crystal & space group & case & method & result & measured \\
\hline
BaNiSi & P2$_{1}$3, no. 198 & - & PET-OMat-S (machine-learned potential) & Hill-averaged shear modulus G$_{H}$ 22.27 GPa; Young's modulus E in the Hill approximation 59.35 GPa; C$_{11}$ 88.03 GPa; C$_{12}$ 44.75 GPa; C$_{44}$ 22.69 GPa; ν$_{H}$ 0.333 & - \\
BaAl$_{2}$In$_{2}$O$_{7}$ & P6$_{3}$/m, no. 176 & under an applied pressure of 4.5 GPa & GGA-PBEsol & atomic volume 13.5 Å³ per atom & - \\
C$_{6}$H$_{6}$S$_{6}$ & P2$_{1}$/c, no. 14 & - & rVV10 & atomic volume 13.3 Å³ per atom & volume 13.81 Å³/atom (293 K, diffraction) \\
Ti$_{2}$Ni$_{2}$In & P4/mbm, no. 127 & - & OFR2 & optical reflectivity at a wavelength of 589 nm 56.96 %; n at 589 nm 3.424; Im(ñ) at 589 nm 3.500; n at 193 nm 1.351; Im(ñ) at 193 nm 2.232 & - \\
C$_{6}$N$_{6}$O$_{3}$ & P2$_{1}$/c, no. 14 & under an applied pressure of 2 GPa & HSEsol & calculated VBM–CBM gap 4.86 eV & - \\
cotunnite (PbCl$_{2}$) & - & +0.75% shear deformation between [010] and [100] & PET-OMAD-S (machine-learned potential) & elastic strain energy 0.093 meV per atom; tangential stress 0.155 GPa & - \\
CaLaAuCd & F-43m, no. 216 & at the lattice parameters of CaLaAuZn & PET-OMAD-S (machine-learned potential) & incompressibility 71 GPa & - \\
Cs$_{2}$Li$_{4}$WO$_{6}$ & P-3m1, no. 164 & - & GGA-PBEsol & ΔH$_{f}$ -1.94 eV/atom & - \\
Sr$_{2}$InBiO$_{2}$Te$_{3}$ & Cm, no. 8 & - & HSE & calculated VBM–CBM gap 0.79 eV & - \\
Mo3VS2Se6 & Pm & -2.4% biaxial strain in the (001) plane & r²SCAN+D3(BJ) & maximum first-shell bond length around vanadium 2.454 angstrom; strain perpendicular to the (001) plane 1.096 % & - \\
beta-AgGaO$_{2}$ & - & (100) biaxial strain, ε = +1% & HSE & calculated VBM–CBM gap 1.83 eV & unstrained AgGaO2 (β, cristobalite structure, Pna21): band gap 2.18 eV \\
Li$_{2}$CsICl$_{2}$ & I-42m, no. 121 & - & GGA-PBEsol & C$_{33}$ 15.67 GPa; C$_{44}$ 6.69 GPa; ν$_{H}$ 0.405; longitudinal acoustic velocity (polycrystalline average) 2.417 km s⁻¹; speed of sound (shear waves, polycrystal) 0.968 km s⁻¹; elastic Debye temperature θ$_{D}$ 107.0 K & - \\
AgCuIn$_{2}$Se$_{4}$ & I-42m, no. 121 & - & GGA-PBEsol & ΔH$_{f}$ -0.39 eV/atom & - \\
Na2MnF6 & P-31m & spins alternating (10-10) planes & G0W0+BSE & lowest direct exciton binding energy 5.226 eV; lowest bright exciton energy 5.191 eV & - \\
Heusler-type Mn$_{3}$Si & - & - & MACE-MPA-0 (machine-learned potential) & atomic volume 10.9 Å³ per atom & volume 11.67 Å³/atom (diffraction) \\
Ga$_{3}$AlPAs$_{3}$ & Pmm2, no. 25 & uniaxially strained by -3% along [100] & r²SCAN & elastic strain energy 8.807 meV per atom; axial stress under uniaxial loading (tensile positive) -4.224 GPa & - \\
LiMoPO & Pmma, no. 51 & (100) biaxial strain, ε = +1.2% & OFR2 & DOS within ~0.2 eV of E$_{F}$ 0.635 states/eV per atom; elastic strain energy 2.273 meV per atom; mean in-plane normal stress in the tension-positive convention 2.030 GPa & - \\
MgBi$_{2}$O$_{6}$ & C2/m, no. 12 & - & SCAN & ΔH$_{f}$ -1.17 eV/atom & - \\
Zr$_{3}$Ti$_{3}$GaBi$_{2}$ & P-62m, no. 189 & (0001) biaxial strain, ε = +0.8% & LAK & DOS within ~0.2 eV of E$_{F}$ 0.273 states/eV per atom & - \\
Cu3N & Pm-3m & +1.8% shear strain between [001] and [110] & r²SCAN & calculated VBM–CBM gap 0.19 eV & unstrained Cu3N (anti-ReO3, Pm-3m): optical gap 1.92 eV (UV-vis absorption) \\
Cr$_{2}$B$_{3}$ & Cmcm, no. 63 & - & r²SCAN & DOS within ~0.2 eV of E$_{F}$ 0.572 states/eV per atom; Hill-averaged shear modulus G$_{H}$ 217.8 GPa; Young's modulus E in the Hill approximation 530.1 GPa; ν$_{H}$ 0.217; longitudinal acoustic velocity (polycrystalline average) 10.13 km s⁻¹; speed of sound (shear waves, polycrystal) 6.090 km s⁻¹ & - \\
La$_{2}$Ir$_{3}$CuAl$_{4}$ & P-4m2, no. 115 & - & GGA-PBEsol & DOS within ~0.2 eV of E$_{F}$ 0.740 states/eV per atom & - \\
Sr$_{2}$BiSbO$_{4}$BrCl & Pm, no. 6 & under an applied pressure of 4 GPa & TPSS & electron effective mass 0.76 mₑ & - \\
RuNi2Cu3 & Pm & -1% biaxial strain in the (010) plane & MACE-MPA-0 (machine-learned potential) & elastic strain energy 2.377 meV per atom; mean in-plane normal stress in the tension-positive convention -3.181 GPa & - \\